At the DFT-PBEsol level, Ba2O4Pb in #55 (lattice fixed to that of Sr2PbO4) shows a static relative permittivity of 12.8.

At the AM05 level, brannerite-type CdO6V2 (under biaxial strain of +3% in the (010) plane, other dimensions fixed) shows an average electron effective mass of 1.80 m_e.

According to DFT-r2SCAN, GaAl2B2As5 in Imm2 (-3% uniaxial strain along [100]) has a harmonic mean of the directional hole effective masses of 0.251 m_e, a strain energy of 9.123 meV atom⁻¹ and a uniaxial stress (tension positive) of -5.285 GPa.

At the PET-OMAD-S (machine-learned potential) level, GeSi7Sn2 in #160 (under biaxial strain of +3% in the (0001) plane, other dimensions fixed) shows a strain energy of 20.59 meV atom⁻¹ and an average in-plane stress (tensile positive) of 4.481 GPa.

According to PBE+D3(BJ), In3GaTe2Se2 in P3m1 (+1.6% biaxial strain in the (0001) plane) has a unit-cell parameter a of 4.185 Å, a unit cell dimension c of 16.53 Å, a mass per unit volume of 5.480 g cm⁻³, a mean nearest-neighbour (NN) spacing of 2.722 Å, a shortest In nearest-neighbour distance of 2.642 Å and a maximum distance from In to its first-shell neighbors of 2.830 Å.

At the r²SCAN+SOC level, CdTe (-0.5% axial strain in the [111] direction) shows a computed bandgap energy of 0.90 eV. Experiment gives unstrained CdTe (cubic, F-43m) a band gap of 1.45 eV.

At the WC level, a two-dimensional crystal of Al2GaIn3Se6 shows a computed minimum vertical band gap of 1.758 eV.

According to vdW-DF-cx, CdMgSSe in P3m1 has a minimum optical phonon frequency ω_min at the Γ point (imaginary modes negative) of 55.90 1/cm.

At the DFT-PBEsol level, ScBi2GaO6 in R3 (on the lattice of ScBi2AlO6) shows an average electron effective mass of 0.62 m_e.

At the RPBE level, GePb3Si6 in #160 (remark: doubtful: it includes the strain energy of another functional's geometry) shows an E_form of 0.37 eV atom⁻¹.

At the HSEsol level, a sheet of Pb3Ge5S3Se5 (on the lattice of Sn3Ge5S3Se5) shows a computed minimum vertical band gap of 1.518 eV.

According to EAM (force field), B11 CuTi has a volume of 14.8 Å³ per atom. Measurements on it find a volume of 14.22 Å³/atom (diffraction).

According to DFT-PBEsol, Mg14SbSn in #38 (under biaxial strain of +2.4% in the (001) plane, other dimensions fixed) (remark: doubtful) has a strain energy of 7.762 meV atom⁻¹.

At the DFT-r2SCAN level, Mo3N4W in #10 shows a mass per unit volume of 10.97 g cm⁻³ and a mean nearest-neighbour (NN) spacing of 2.166 Å.

According to MEAM (force field), alpha-Ti in #194 has a volume of 17.4 Å³ per atom. As measured, Ti (P63/mmc) has a volume of 17.66 Å³/atom (diffraction).

According to DFT-PBEsol, AlAs6Ga3In2 in #8 (+1% axial strain in the [100] direction) has a volume of 24.6 Å³ per atom.

According to DFT-PBEsol, C5Hf4Ti in #71 has an E_form of -0.94 eV atom⁻¹.

According to DFT-PBEsol, Mn2SSe in #166 ((0001) in-plane biaxial strain of +4.5%) has a largest local magnetic moment (spin contribution) of 3.982 μB and an average in-plane stress (tensile positive) of 5.504 GPa.

According to DFT-HSE06, galaxite (Al2MnO4) has a computed bandgap energy of 4.58 eV.

At the PET-OMat-S (machine-learned potential) level, C3MoW2 in #187 (+1% axial strain in the [11-20] direction) shows a volume of 10.6 Å³ per atom.

According to DFT (LDA), Ge4SSe2Te in #6 (remark: doubtful: it includes the strain energy of another functional's geometry) has an E_form of -0.18 eV atom⁻¹.

According to SevenNet-0+D3(BJ) (machine-learned potential), BaF4Sr in #74 has a S-wave velocity of the polycrystalline material of 2.348 km/s and a Debye temperature from elastic constants of 295.9 K.

According to DFT-PBE, HfO6Sr2Ti in #12 has a volume of 13.1 Å³ per atom.

At the DFT (LDA) level, a two-dimensional crystal of MoS2 (uniaxial strain of +1% parallel to the shortest primitive vector, no Poisson relaxation) (remark: doubtful) shows a harmonic mean of the directional hole effective masses of 2.777 m_e.

At the DFT-PBEsol level, VNbAs2Cl2 in P2/m shows a unit-cell parameter a of 5.910 Å, a unit cell dimension b of 3.269 Å, a unit cell dimension c of 6.479 Å, a mass per unit volume of 5.309 g cm⁻³, a mean nearest-neighbour (NN) spacing of 2.446 Å and an angle between the a and c axes of the conventional cell of 114.4 degrees.

According to GW (G₀W₀@PBE), GaAlAs2 in R3m (-2.4% biaxial strain in the (0001) plane) has a computed minimum vertical band gap of 2.112 eV.

According to DFT-HSE06, Pb5Se4Te in C2/m (at 0.5 GPa) has a computed minimum vertical band gap of 0.903 eV.

According to DFT-PBEsol, wurtzite ZnO in P63mc (-0.75% biaxial strain in the (0001) plane) has a strain energy of 1.234 meV atom⁻¹ and an average in-plane stress (tensile positive) of -1.582 GPa.

At the SCAN level, Heusler Co2FeGe shows a Fermi velocity averaged over the Fermi surface of 9.333 10⁵ m/s and a largest local magnetic moment (spin contribution) of 3.082 μB.

At the PET-OMat-S (machine-learned potential) level, Fe2OSe in #119 (remark: not the ground state) shows a minimum optical phonon frequency ω_min at the Γ point (imaginary modes negative) of -123.5 1/cm.

At the SevenNet-l3i5 (machine-learned potential) level, NbMoN in P3m1 (remark: without LO-TO splitting) shows an ω_max(Γ) of 436 1/cm.

According to PET-OMat-S (machine-learned potential), rutile F2Zn in #136 has a volume of 12.2 Å³ per atom. In experiments on it, the volume is 11.55 Å³/atom (diffraction).